intermetallic Fe3PtNi8 (Pmmm) | GGA-PBEsol | net spin moment 1.16 μB per atom
Fe4B6O15 (R3) | PBE+U | net spin moment 0.40 μB per atom
intermetallic CoNi2Fe3 (P3m1) | r²SCAN | net spin moment 1.93 μB per atom
Sc3NiO6 (scandium nickel oxide) (Cmc21) | PBE+U | net spin moment 0.30 μB per atom
MnCoP (manganese cobalt phosphide) (Pnma) | GGA-PBE | net spin moment 0.99 μB per atom; vs experimental value: saturation moment per atom 1.01 μB (powder, magnetization)
HfMo3O8 (Immm) | GGA-PBE | net spin moment 0.50 μB per atom
NbVO4 (niobium vanadium oxide) (Cmmm) | vdW-DF2 | net spin moment 0.33 μB per atom
intermetallic Co4HfZrNi4 (Cmmm) | r²SCAN | net spin moment 0.72 μB per atom
CoRuGeSi (Pmm2), on the lattice of CoNiGeSi | DFT-LDA | net spin moment 0.11 μB per atom
Ni2Mn5VO12 (C2/m) | r²SCAN | net spin moment 1.20 μB per atom
layered perovskite Sr2RuO4 (I4/mmm), +1.5% shear strain between [100] and [001] | GGA-PBE | net spin moment 0.04 μB per atom
EuPt4B (europium platinum boride) (P6/mmm) | PBE+U | net spin moment 1.16 μB per atom
Pb2BiVO6 (lead bismuth vanadium oxide) (P4/mmm), at 3 GPa | rev-vdW-DF2 (remark: not the ground state) | net spin moment 0.10 μB per atom
Sr2MnGa3As4 (strontium manganese gallium arsenide) (P2/m) | GGA-PBE | net spin moment 0.40 μB per atom
intermetallic MnFe4Co3 (Pm), -1.5% uniaxial strain along [001], other dimensions held | GGA-PBEsol | net spin moment 2.13 μB per atom
intermetallic AgCuCoSn (F-43m), at 2.5 GPa | GGA-PBEsol (remark: doubtful) | net spin moment 0.14 μB per atom